Computed values

Task: estimate the r²SCAN+rVV10 result for ScZn2 (space group P63/mmc).
Answer: V/N 16.3 A^3/atom

Q: What does PET-OMat-S (machine-learned potential) give for Ti2Cr2N3 (space group Fmmm)?
A: The V/N is 10.0 A^3/atom.

Task: estimate the PBEsol result for HfTaCr (space group Imma).
Answer: V/N 16.7 A^3/atom

Q: What does r²SCAN+rVV10 give for Ti3WNi2 (space group P4/mmm)?
A: The V/N is 14.1 A^3/atom.

Task: estimate the PBEsol result for LaY5Ni4Au4 (space group P1).
Answer: V/N 20.8 A^3/atom

Task: estimate the PBEsol result for Ru2RhCo4 (space group Cm).
Answer: V/N 11.8 A^3/atom

Q: What does PBEsol give for FeCo8Ni3 (space group P-31m)?
A: The V/N is 10.5 A^3/atom.

Task: estimate the HSE06 result for Fe2Ni3 (space group C2/m).
Answer: V/N 11.6 A^3/atom

Q: What does PET-OMAD-S (machine-learned potential) give for Y5GaSe4 (space group I4/m)?
A: The V/N is 23.4 A^3/atom.

Task: estimate the PET-OMat-S (machine-learned potential) result for strontium acetylide (space group C2/m).
Answer: V/N 19.5 A^3/atom
When SrC2 (I4/mmm) is measured, the volume is 19.09 Å³/atom (diffraction).

Q: What does LDA give for NaLiScSbS4 (space group P2/m)?
A: The V/N is 19.1 A^3/atom.

Task: estimate the PBEsol result for Sr2P (space group Fd-3m).
Answer: V/N 40.2 A^3/atom